With HSE, we obtain for Bi2Se2Te [Immm] a calculated band gap of 0.85 eV. In experiments on Bi2Se2Te (alloy, R-3m), the band gap is 0.25 eV (ARPES at 10-80 K).